Shear modulus: theory against experiment

### MgAl2O4 spinel (Fd-3m)
| source | value | notes |
|---|---|---|
| hybrid DFT (HSE06) | 107 GPa | calculated |
| DFT (LDA) | 104 GPa | calculated |
| DFT (r2SCAN) | 107 GPa | calculated |
| experiment | 104 GPa | spinel, ceramic, hot-pressed, theoretically dense |
| experiment | 108.5 GPa | spinel, 298 K, isotropic average |

### C40 CrSi2
| source | value | notes |
|---|---|---|
| DFT (r2SCAN) | 176.8 GPa | calculated |
| DFT (PBE) | 157 GPa | calculated |
| DFT (PBEsol) | 167.2 GPa | calculated |
| experiment | 147 GPa | - |
| experiment | 153.3 GPa | single crystal |

### antiperovskite Ti3AlC
| source | value | notes |
|---|---|---|
| DFT (PBEsol) | 108.5 GPa | calculated |
| hybrid DFT (HSE06) | 118.5 GPa | calculated |
| DFT (PBE) | 102 GPa | calculated |
| experiment | 83.4 GPa | powder |

### Ca5(PO4)3F (P63/m)
| source | value | notes |
|---|---|---|
| DFT (r2SCAN) | 45 GPa | calculated |
| PBE0 | 42.2 GPa | calculated |
| DFT (PBE) | 37.7 GPa | calculated |
| experiment | 46.6 GPa | fluorapatite, isotropic polycrystal average |
| experiment | 46.4 GPa | apatite, powder, natural mineral, isotropic compact, extrapolated from high pressure to full density, ultrasonic wave propagation |

### Ruddlesden-Popper SrSm2Al2O7
| source | value | notes |
|---|---|---|
| DFT (PBEsol) | 100.2 GPa | calculated |
| DFT (r2SCAN) | 114 GPa | calculated |
| MACE-MPA-0 (machine-learned potential) | 103.8 GPa | calculated |
| experiment | 109.1 GPa | polycrystal, sound velocity |

### hexagonal WC (P-6m2)
| source | value | notes |
|---|---|---|
| DFT (PBEsol) | 296 GPa | calculated |
| DFT (r2SCAN) | 297 GPa | calculated |
| PBE0 | 326 GPa | calculated |
| experiment | 262 GPa | 298 K |
| experiment | 282 GPa | hexagonal |
| experiment | 270 GPa | 298 K |

### Ta2AlC (P63/mmc)
| source | value | notes |
|---|---|---|
| DFT (LDA) | 135 GPa | calculated |
| experiment | 121 GPa | polycrystal, experiment |

### PbTe (Fm-3m)
| source | value | notes |
|---|---|---|
| r²SCAN+rVV10 | 27.48 GPa | calculated |
| DFT (LDA) | 29.46 GPa | calculated |
| DFT (PBEsol) | 27.06 GPa | calculated |
| experiment | 22.6 GPa | - |
| experiment | 23.1 GPa | - |
| experiment | 21.1 GPa | rock salt, ultrasonic sound velocity |

### zircon-type LuPO4 (I41/amd)
| source | value | notes |
|---|---|---|
| hybrid DFT (HSE06) | 73 GPa | calculated |
| PBE0 | 72.9 GPa | calculated |
| DFT (PBE) | 67.2 GPa | calculated |
| experiment | 73.3 GPa | Hill average of elastic constants measured by Brillouin scattering |

### chalcopyrite AgGaS2
| source | value | notes |
|---|---|---|
| PBE0 | 22.6 GPa | calculated |
| hybrid DFT (HSE06) | 22.6 GPa | calculated |
| DFT (LDA) | 23.07 GPa | calculated |
| experiment | 19 GPa | - |

### gamma-Ge3N4 (Fd-3m)
| source | value | notes |
|---|---|---|
| DFT (PBE) | 157.7 GPa | calculated |
| DFT (LDA) | 177 GPa | calculated |
| PBE0 | 186 GPa | calculated |
| experiment | 188 GPa | laser ultrasonics |
| experiment | 141 GPa | γ, spinel, nanoindentation |

### c-Si
| source | value | notes |
|---|---|---|
| hybrid DFT (HSE06) | 68.6 GPa | calculated |
| DFT (r2SCAN) | 69 GPa | calculated |
| DFT (PBEsol) | 61.6 GPa | calculated |
| experiment | 66.5 GPa | - |
| experiment | 64.1 GPa | - |